GaSbCl6 (P21/c): calculated and measured properties

Volume
- calculated, HSE06+D3: 28.16 Å³/atom
- calculated, r²SCAN+rVV10: 28.14 Å³/atom
- lab: 29.48 Å³/atom (diffraction)